Computed values

| Crystal | Space group | Case | Method | Remark | Calculated lowest direct bandgap [eV] | experiment |
|---|---|---|---|---|---|---|
| ScAlN2 | I41/amd | at 8 GPa | hybrid DFT (HSE06) | - | 2.174 | - |
| CsRbZnSe | F-43m, no. 216 | - | PBEsol+D3(BJ) | - | 1.893 | - |
| strontium aluminate | Pnma, no. 62 | - | r2SCAN+D3(BJ)-ATM | - | 5.187 | SrAl2O4 (P21): optical gap 6.5 eV (onset of fundamental absorption in VUV spectra) |
| LiCd2GaTe4 | I-42m | at 1.5 GPa | DD-RSH-CAM | - | 2.480 | - |
| lithium hydride | R3m, no. 160 | -1.5% biaxial strain in the (0001) plane | r2SCAN+D4 | - | 3.893 | - |
| Sn<sub>2</sub>GeSi | C2, no. 5 | - | v2-sregTM | doubtful: the gap is so narrow that the bands may be crossed or inverted | 0.274 | - |
| Zn<sub>2</sub>SnSiO<sub>6</sub> | R3, no. 146 | - | DFT (r2SCAN) | - | 2.867 | - |
| Sc<sub>4</sub>GeO<sub>8</sub> | C2/m, no. 12 | - | r2SCAN+D3(BJ) | - | 4.193 | - |